When HfO2 (monoclinic, P21/c) is measured, the highest zone-centre phonon is 774 cm⁻¹ (highest Raman-active mode, Raman spectroscopy). At the SevenNet-l3i5 (machine-learned potential) level, anatase hafnia (remark: without LO-TO splitting) shows a highest optical phonon frequency at Γ of 617 cm^-1.
At the PET-OMat-S+D3(BJ) (machine-learned potential) level, zinc silicon nitride (ZnSiN2) (R3m) (under biaxial strain of +1.2% in the (0001) plane) (remark: without LO-TO splitting) shows a highest optical phonon frequency at Γ of 1000 cm^-1.
According to PET-MAD-S 1.6 (machine-learned potential), ordered Si0.5Ge0.25Sn0.25 (Pm) (under biaxial strain of +1.5% in the (010) plane) (remark: without LO-TO splitting) has a highest optical phonon frequency at Γ of 442 cm^-1.
According to WC, VFeSb (F-43m) (remark: without LO-TO splitting) has a highest optical phonon frequency at Γ of 285 cm^-1.
According to r2SCAN, ordered Ga0.75Al0.25N (P3m1) (under biaxial strain of +3% in the (0001) plane) (remark: without LO-TO splitting) has a highest optical phonon frequency at Γ of 756 cm^-1.
When AgBr (Fm-3m) is measured, the highest zone-centre phonon is 85 cm⁻¹ (25 K, far-infrared reflection). According to PBEsol, rock-salt AgBr (Fm-3m) (remark: without LO-TO splitting) has a highest optical phonon frequency at Γ of 88 cm^-1.
At the PET-OMat-S (machine-learned potential) level, ScTlSe2 (R-3m) (remark: without LO-TO splitting) shows a highest optical phonon frequency at Γ of 252 cm^-1.
In experiments on CsCl (Pm-3m), the highest zone-centre phonon is 101 cm⁻¹ (film, far-infrared transmission). According to PBE, alpha-CsCl (Pm-3m) (+1.5% biaxial strain in the (111) plane, other dimensions held) (remark: without LO-TO splitting) has a highest optical phonon frequency at Γ of 72 cm^-1.